First-principles data

Compound  Symmetry  System  Method  Remark  Result  experiment
La10Ag8ZnPt  I4/mmm  -  HISS  -  calculated band-gap energy 0.0 eV  -
Y6C2N  C2/m  -  r2SCAN  -  formation energy from the elements -0.8 eV per atom  -
PtCoGeSi  P4mm  -  HSE06  doubtful: a missing or small moment may come from starting with too little spin, or none; without LO-TO splitting  highest-frequency Γ mode without LO–TO splitting 378 cm-1  -
LuFe2O4  R-3m  -  r2SCAN  -  net magnetic moment μ 1.3 μ_B/atom  net moment 0.414 μB/atom (a saturated moment, from the magnetisation)
Ti4VAl3  I4/mmm  -  PBEsol  -  average volume per atom 15 Å³/atom  -
Nb4Ga2BC  P312  -  PBEsol  -  average volume per atom 14 Å³/atom  -
Ti4Pd3Pt  Fmm2  -  PBEsol  -  formation energy from the elements -0.7 eV per atom  -
MgAg2Sn  P4/mmm  -  PET-OMAD-S (machine-learned potential)  -  polycrystalline shear modulus in the Voigt-Reuss-Hill approximation 23.15 GPa; isotropic Young's modulus in the Voigt–Reuss–Hill (VRH) scheme 62.67 GPa; elastic stiffness c11 108.2 GPa; elastic stiffness c12 45.68 GPa; elastic stiffness c13 57.30 GPa; elastic stiffness c33 106.7 GPa  -
Sr2MnReO6  Fm-3m  -  r2SCAN  doubtful  net magnetic moment μ 0.3 μ_B/atom  Sr2MnReO6 (double perovskite, P21/c): saturation moment per atom 0.28 μB (4.2 K, at 5 T)
HfSn2TiS8  C2/m  +3.6% biaxial strain in the (001) plane, other dimensions held  HSE06  -  calculated band-gap energy 0.7 eV  -
Co6PtPd  P4/mmm  +2.4% uniaxial strain along [110]  PBEsol  -  average transverse strain -0.664 %  -
Co2Cu2Ni3  R3m  -  SevenNet-l3i5 (machine-learned potential)  -  average volume per atom 11 Å³/atom  -
CsGaSe3  Cc  +1.5% shear strain between [100] and [010]  PBEsol  -  calculated direct band gap 1.730 eV  CsGaSe3 (P21/c): optical gap 2.17 eV (at an unstated temperature, by diffuse reflectance, on a powder)
ScGaAl2O6  P-3m1  +3% uniaxial strain along [0001], other dimensions held  PBE0  -  calculated band-gap energy 5.7 eV  -
CaTl2Bi2  P63/mmc  -  HSE06  -  electronic DOS in a window of about ±0.2 eV centered on the Fermi energy 0.180 states/eV per atom  -
CsClF2  P6_3/mmc  -  WC  doubtful  hole effective mass (harmonic mean over directions) 4.336 mₑ  -
Ti4ZnRh  P4/nmm  at 4 GPa  r2SCAN  -  electronic DOS in a window of about ±0.4 eV centered on the Fermi energy 0.625 states/eV per atom  -
CuAu-type CuInS2  -  -  LAK  -  average volume per atom 22 Å³/atom  CuInS2 (I-42d): volume 21.22 Å³/atom (diffraction)
CrMn2I6  C2/m  -0.5% biaxial strain in the (001) plane  rev-vdW-DF2  -  net magnetic moment μ 1.6 μ_B/atom  -
Zr8Ir5RhCo2  Cm  -  HSE06  doubtful: it includes the strain energy of another functional's geometry  formation energy from the elements -0.8 eV per atom  -
delafossite AgInO2  -  -3% biaxial strain in the (11-20) plane  GLLB-SC  -  electron effective mass 0.36 mₑ  -
AuVS2  R-3m  at 10 GPa  WC  -  electronic DOS in a window of about ±0.2 eV centered on the Fermi energy 0.376 states/eV per atom; mean magnitude of the group velocity on the Fermi surface 4.065 10⁵ m/s  -
CaLaY2Te4  P2/m  -0.8% uniaxial strain along [001]  r2SCAN+SOC  -  electronic DOS in a window of about ±0.2 eV centered on the Fermi energy 0.526 states/eV per atom  -
Nb2Mo2CN3  P3m1  -1.2% uniaxial strain along [0001]  r2SCAN  -  average transverse strain 0.346 %  -